Relaxed structures from a DFT study of Zr on Ge's site in Ge (Fd-3m)

They can include metastable forms and reference structures, such as a clean host or a free molecule. Learned potentials proposed many of the starting structures, and made any amorphous part.

A periodic cell (Ge53Zr, charge -3, net moment 1 μB), relaxed in DD-RSH-CAM:
54
Lattice="8.5147 -8.5147 0 8.5147 0 8.5147 0 -8.5147 8.5147" pbc="T T T"
Ge 7.912 -6.604 1.899
Ge 1.916 -0.619 1.91
Ge 5.039 -3.484 2.173
Ge 9.347 -10.632 3.567
Ge 6.404 -7.673 3.566
Ge 3.599 -4.919 3.597
Ge 7.819 -9.208 4.896
Ge 10.631 -6.4 4.892
Ge 5.016 -6.317 5.04
Ge 7.912 -3.563 5.001
Ge 2.202 -3.497 5.035
Ge 4.96 -0.593 5.005
Ge 9.286 -13.473 6.402
Ge 6.406 -10.616 6.363
Ge 9.225 -7.802 6.374
Ge 3.538 -7.738 6.409
Ge 12.157 -10.636 6.479
Ge 6.383 -4.87 6.485
Ge 6.931 -1.58 7.073
Ge 7.809 -12.059 7.784
Ge 4.957 -9.218 7.785
Ge 10.647 -9.219 7.795
Ge 7.802 -6.385 7.795
Ge 13.485 -6.3 7.842
Ge 10.732 -3.56 7.842
Ge 1.929 -6.563 7.872
Ge 5.12 -3.384 8.047
Zr 0.087 -8.445 8.508
Ge 12.023 -13.519 9.073
Ge 9.23 -10.646 9.241
Ge 6.375 -7.801 9.241
Ge 12.068 -7.788 9.237
Ge 9.238 -4.97 9.237
Ge 6.44 -13.466 9.302
Ge 3.563 -10.603 9.303
Ge 15.411 -10.134 9.655
Ge 10.631 -12.152 10.599
Ge 4.872 -6.397 10.6
Ge 7.804 -9.223 10.659
Ge 13.468 -9.157 10.732
Ge 10.675 -6.357 10.677
Ge 7.868 -3.566 10.726
Ge 11.953 -16.403 11.971
Ge 9.143 -13.595 11.969
Ge 14.852 -13.5 12.018
Ge 12.04 -10.688 12.02
Ge 9.234 -7.795 12.087
Ge 6.43 -10.598 12.19
Ge 13.482 -12.06 13.466
Ge 10.701 -9.218 13.467
Ge 7.815 -6.319 13.459
Ge 12.052 -13.502 14.881
Ge 14.96 -16.196 14.981
Ge 9.344 -10.607 14.982

A periodic cell (Ge53Zr, charge -2, net moment 2 μB), relaxed in DD-RSH-CAM with forces of up to 0.12 eV/Å left:
54
Lattice="8.5147 -8.5147 0 8.5147 0 8.5147 0 -8.5147 8.5147" pbc="T T T"
Ge 1.991 -0.703 1.919
Ge 7.844 -6.5 2
Ge 4.924 -3.581 2.123
Ge 9.285 -10.64 3.535
Ge 6.379 -7.753 3.556
Ge 3.515 -4.999 3.571
Ge 7.808 -9.231 4.915
Ge 4.893 -6.431 5.013
Ge 10.592 -6.361 4.958
Ge 2.085 -3.604 4.998
Ge 7.71 -3.438 5.062
Ge 5.015 -0.727 5.066
Ge 9.214 -13.592 6.419
Ge 6.386 -10.655 6.353
Ge 12.048 -10.693 6.411
Ge 3.418 -7.829 6.43
Ge 9.217 -7.83 6.375
Ge 6.331 -4.982 6.41
Ge 10.633 -3.574 7.732
Ge 7.782 -12.112 7.768
Ge 4.916 -9.267 7.756
Ge 10.634 -9.249 7.805
Ge 7.794 -6.404 7.786
Ge 13.489 -6.398 7.755
Ge 1.638 -6.858 7.883
Ge 5.035 -3.483 7.872
Ge 8.2 -0.341 7.992
Ge 11.986 -13.559 8.949
Ge 15.079 -10.468 9.11
Ge 6.37 -13.509 9.246
Ge 3.507 -10.691 9.214
Ge 9.196 -10.691 9.214
Ge 6.358 -7.852 9.18
Ge 12.073 -7.81 9.211
Ge 9.216 -4.964 9.209
Zr 10.506 -15.055 10.559
Ge 10.623 -12.106 10.608
Ge 7.789 -9.244 10.614
Ge 13.539 -9.218 10.6
Ge 4.965 -6.4 10.553
Ge 10.622 -6.406 10.621
Ge 7.812 -3.492 10.598
Ge 14.884 -13.474 11.97
Ge 12.071 -10.661 11.976
Ge 6.325 -10.627 12.043
Ge 12.141 -16.5 12.051
Ge 9.202 -7.825 12.062
Ge 9.068 -13.39 12.163
Ge 13.482 -12.069 13.413
Ge 10.648 -9.283 13.425
Ge 7.75 -6.371 13.425
Ge 12.069 -13.495 14.847
Ge 15.003 -16.347 14.971
Ge 9.195 -10.56 14.968

A periodic cell (Ge53Zr, charge -2), relaxed in DD-RSH-CAM with forces of up to 0.10 eV/Å left:
54
Lattice="8.5147 -8.5147 0 8.5147 0 8.5147 0 -8.5147 8.5147" pbc="T T T"
Ge 7.861 -6.519 2
Ge 1.951 -0.648 1.965
Ge 4.924 -3.576 2.123
Ge 9.262 -10.652 3.534
Ge 6.378 -7.759 3.541
Ge 3.51 -4.997 3.567
Ge 7.787 -9.242 4.916
Ge 10.614 -6.406 4.924
Ge 4.905 -6.429 4.994
Ge 2.081 -3.603 4.994
Ge 7.736 -3.472 5.099
Ge 5.035 -0.765 5.089
Ge 9.21 -13.585 6.431
Ge 6.363 -10.666 6.357
Ge 12.032 -10.703 6.419
Ge 3.438 -7.816 6.426
Ge 9.197 -7.827 6.367
Ge 6.317 -4.994 6.426
Ge 7.773 -12.106 7.764
Ge 4.915 -9.258 7.757
Ge 10.622 -9.235 7.797
Ge 1.609 -6.9 7.845
Ge 7.787 -6.41 7.799
Ge 13.487 -6.397 7.76
Ge 10.639 -3.556 7.753
Ge 4.995 -3.511 7.883
Ge 8.201 -0.332 7.979
Ge 11.969 -13.621 8.967
Ge 15.066 -10.478 9.076
Ge 9.178 -10.673 9.204
Ge 3.504 -10.649 9.245
Ge 6.36 -7.864 9.198
Ge 12.073 -7.815 9.213
Ge 9.215 -4.961 9.208
Ge 6.372 -13.508 9.252
Zr 10.518 -15.019 10.545
Ge 10.615 -12.044 10.577
Ge 7.784 -9.25 10.629
Ge 13.548 -9.226 10.59
Ge 5.005 -6.419 10.575
Ge 10.619 -6.411 10.617
Ge 7.801 -3.488 10.584
Ge 14.898 -13.466 11.97
Ge 12.081 -10.654 11.967
Ge 12.193 -16.464 12.077
Ge 9.085 -13.34 12.103
Ge 6.359 -10.667 12.063
Ge 9.204 -7.826 12.069
Ge 13.471 -12.078 13.402
Ge 10.667 -9.273 13.423
Ge 7.762 -6.362 13.427
Ge 12.06 -13.5 14.85
Ge 15.005 -16.334 14.965
Ge 9.218 -10.549 14.963
